Simulation summary

We ran r²SCAN on a 2D sheet of lead bromide (PbBr2) [P63mc] (2 monolayers) and found that its calculated energy gap is 3.14 eV. In the lab, bulk PbBr2 (Pnma) shows an optical gap of 3.93 eV (8 K, two-photon excitation spectroscopy).
We ran r²SCAN on As2 S6 Ti1 Tl2 (10-10) [P-3] (d_slab = 17.2 Å) (remark: doubtful: it includes the strain energy of another functional's geometry) and found that its surface energy is 0.32 J m⁻².
We ran RPBE on a neutral N vacancy in willemite-II Si3N4 [I-43d] (28-atom cell) and found that its net spin magnetisation per cell is 1 μB and its maximum local spin moment is 0.197 μB.
We ran PET-OMat-S (machine-learned potential) on wurtzite GaP and found that its V/N is 20.9 Å3/atom. Measurements on GaP (F-43m) find a volume of 20.24 Å³/atom (diffraction).
When ordered In0.5Ga0.5Sb (11-20) [P3m1] (d_slab = 11.1 Å) is calculated with GGA-PBE (remark: doubtful: it includes the strain energy of another functional's geometry), the surface energy is 0.33 J m⁻².
When InScO3 [R3c] is calculated with GGA-PBE, the ΔHf is -2.51 eV atom⁻¹.
When intermetallic AlAg [P4/mmm] is calculated with optB88-vdW, the bulk resistivity × MFP, c direction is 7.954 10⁻¹⁶ Ω m².
When a 2D sheet of S1 Se1 Ti1 [P3m1] (1 layer thick) is calculated with LDA, the DOS within ~0.2 eV of EF is 0.274 states/eV per atom.